DFT results

(110)-oriented Ta4Nb3V surface in P4/mmm, slab: large by DFT-r2SCAN -> E_ads of OH (r2SCAN) -2.23 eV
(001)-oriented Y5Si4 surface in P2_1/c by DFT-r2SCAN -> surface energy 1.3 J/m2
LiZnGe in P-6m2 by r²SCAN+rVV10 -> elastic shear modulus 40 GPa, Young modulus 98 GPa
(001)-oriented Ti5Ga3 surface in I4/mcm by DFT-r2SCAN -> hydrogen adsorption energy calculated with the r²SCAN functional -1.20 eV, nitrogen adsorption energy calculated with the r²SCAN functional -3.18 eV, E_ads(H) − E_ads(N) (r2SCAN) 1.98 eV
Pd5B2 in C2/c, (311) surface by DFT-r2SCAN -> vacuum work function 4.8 eV
MnP-type chromium monophosphide by DFT-PBEsol -> theoretical density 5.87 g/cm3, energy relative to competing phases -67 meV/atom, density of states at the Fermi level 0.72 per eV per atom [measured: density = 5.49 g/cm³ (theoretical density)]
(10-11)-oriented MoSn2 surface in P6_222 by RPBE -> RPBE E_ads(N2, molecular) -0.44 eV
AgZn2AlS4 in I-42m by DFT-r2SCAN -> calculated E_gap 2.4 eV
Hf2Mn3Ir in R-3m by DFT-r2SCAN -> formation energy per atom -0.5 eV/atom
Ag2HgSnSe2S2 in C2 by r²SCAN+rVV10 -> K_0 42 GPa
pyrite-type platinum dibismuthide by DFT-r2SCAN -> elastic shear modulus 33 GPa, Young modulus 89 GPa
Sr3SmRhO6 in R-3c by DFT-r2SCAN -> mean atomic volume 14 A^3/atom
alpha-germanium(IV) nitride by r²SCAN+rVV10 -> K_0 187 GPa [measured: bulk modulus = 178 GPa (α)]
ZnRh2O4 in Fd-3m, (111) surface by DFT-r2SCAN (remark: may be polar) -> surface energy 1.8 J/m2
half-Heusler LiGaSn by r²SCAN+rVV10 -> mean atomic volume 21 A^3/atom
GdOF in R-3m by PBEsol ΔSCF, scaled to measurement -> predicted lowest Ce³⁺ 4f → 5d excitation energy 3.52 eV
YVB4 in Pbam by r²SCAN+rVV10 -> formation energy per atom -0.8 eV/atom
niobium monoxide in Pm-3m, neutral missing niobium atom (v_Nb) by DFT-r2SCAN -> change in net magnetic moment per vacancy 0.00 Bohr magnetons
Al2Si2O5(OH)4 in Cc by r²SCAN+D4 -> K_0 57 GPa [measured: Al2Si2O5(OH)4 (kaolinite, P1): bulk modulus = 47.9 GPa]
FeSb3O6 in Cmc2_1 by r²SCAN+U -> mean atomic volume 16 A^3/atom
AgZn2AlSe4 in I-42m by r²SCAN+rVV10 -> theoretical density 5.17 g/cm3, energy relative to competing phases 10 meV/atom, crystal binding energy relative to isolated atoms 3.40 eV/atom
Y2NiRh4B4 in Fmmm, (010) surface, no spin by DFT-r2SCAN -> surface energy 1.9 J/m2
Sc3AlC4 in Immm, (110) surface by DFT-PBEsol -> surface energy 1.7 J/m2
(001)-oriented CuAgAu2 surface in P4/mmm by DFT (LDA) -> surface energy 1.3 J/m2